compound, symmetry, expt., functional, volume per atom [Å3/atom]
lead tin fluoride Pb2SnF6, No. 62, -, r2SCAN+rVV10, 15.9
protactinium rhenium oxide PaReO6, No. 148, -, r2SCAN meta-GGA, 15.4
ThIn3 intermetallic, No. 139, ThIn3 (Pm-3m): volume 30.51 Å³/atom (diffraction), r2SCAN meta-GGA, 26.8
Li2GeWO6, No. 149, -, r2SCAN meta-GGA, 8.8